DFT results

At the r2SCAN0 level, 9R-BaRuO3 shows a calculated bandgap of 1.61 eV.

According to PBE0, YAG (Y3Al5O12) in Ia-3d has a calculated bandgap of 7.05 eV. In experiments on it, the band gap is 6.5 eV.

At the HSE06, corrected for spin-orbit coupling level, half-Heusler TiNiSn in F-43m shows a calculated bandgap of 0.60 eV.

According to an optimally tuned hybrid with spin-orbit coupling, Tl3AsSe3 in No. 160 (cell and ions relaxed in r2SCAN+rVV10) has a calculated bandgap of 0.97 eV. In experiments on it, the band gap is 1.3 eV.

According to HISS, rhombohedral Bi2Te3 in No. 166 (cell and ions relaxed in r2SCAN+rVV10) has a calculated bandgap of 1.00 eV. Experimentally, Bi2Te3 (R-3m) has a band gap of 0.15 eV (0 K).

At the DD-r2SCANH with spin-orbit coupling level, ceria (CeO2) in No. 225 (r²SCAN-relaxed geometry) shows a calculated bandgap of 3.44 eV. Experimentally, it has a band gap of 3.2 eV (fluorite, single crystal, UV-visible absorption).

At the HSE06+D3 level, alpha-MnMoO4 in C2/m (remark: D3 may have made this false) shows a calculated bandgap of 3.59 eV.

At the rVV10 level, the erbium chloride ErCl3 in No. 12 (remark: 4f levels left out) shows a calculated bandgap of 4.48 eV.

At the CAM-B3LYP level, Mg2Si in Fm-3m (on the r2SCAN structure) shows a calculated bandgap of 3.02 eV. Experiment gives Mg2Si (Fm-3m) a band gap of 0.77 eV (antifluorite, 0 K, indirect).

At the B3LYP level, the cesium silver titanium sulfide Cs2Ag2TiS4 in No. 132 shows a calculated bandgap of 2.98 eV. As measured, it has a band gap of 2.44 eV (optical absorption).

At the r2SCAN+DMFT at 600 K, paramagnetic level, CsVO3 in Pbcm (on the r2SCAN structure) shows a calculated bandgap of 4.30 eV. In experiments on it, the optical gap is 3.4 eV (absorption edge, approximate).

According to vdW-DF-cx, CaPtO3 in Cmcm has a calculated bandgap of 1.23 eV.

According to r2SCAN0, spinel CdFe2O4 in No. 227 (using the r2SCAN+U-optimized structure) has a calculated bandgap of 4.82 eV. In the lab, CdFe2O4 (Fd-3m) shows a band gap of 2.3 eV (n-type).

According to r2SCAN+rVV10, KZn4(BO3)3 in No. 13 has a calculated bandgap of 3.35 eV.

At the HSE06 with spin-orbit coupling level, chalcopyrite AgGaSe2 (r²SCAN-relaxed geometry) shows a calculated bandgap of 1.34 eV. In experiments on AgGaSe2 (I-42d), the band gap is 1.76 eV (single crystal, 295 K, optical absorption edge).

According to HSE06+D3, Bi6Cu3S10I in No. 62 has a calculated bandgap of 1.46 eV.

According to QSGW, Rb5Li6B11O22 in No. 5 (r²SCAN-relaxed geometry) has a calculated bandgap of 9.51 eV.

According to HLE17, Ba3Bi2TeO9 in No. 165 (r²SCAN-relaxed geometry) has a calculated bandgap of 2.59 eV.

According to DD-r2SCANH with spin-orbit coupling, the rubidium copper zirconium sulfide RbCuZrS3 in No. 63 (r²SCAN-relaxed geometry) has a calculated bandgap of 1.71 eV. In the lab, it shows a band gap of 1.44 eV (diffuse reflectance).

At the HSE06 level, the cesium erbium zinc telluride CsErZnTe3 in No. 63 (cell and ions relaxed in r2SCAN+rVV10) (remark: 4f levels left out) shows a calculated bandgap of 2.08 eV. As measured, it has a band gap of 2.12 eV (orthorhombic, approximate).

According to LDA, sphalerite-type CuF has a calculated bandgap of 0.00 eV.

At the HSEsol level, the barium manganese oxide BaMnO3 in No. 186 shows a calculated bandgap of 3.99 eV.

According to PBE0, rock-salt BaS has a calculated bandgap of 3.82 eV. As measured, it has a band gap of 3.81 eV (an indirect gap, at an unstated temperature).

According to r2SCAN, YbB6 in Pm-3m has a calculated bandgap of 0.00 eV. As measured, it has a band gap of 0.32 eV (cubic hexaboride (CsCl-type arrangement), single crystal, 30 K, ARPES with K-dosing and non-parabolic dispersion fits).